Compound, Space group, Functional, Result
monoclinic SrCaNCl, P21/m, "a hybrid's calculation of manganese's light (HSE06 ΔSCF on r2SCAN+U's structure, scaled to measurement)", Mn²⁺ photoluminescence (PL) energy 1.52 eV
rhombohedral YGaS2, R-3m, DFT (r2SCAN), formation energy per atom -1.52 eV per atom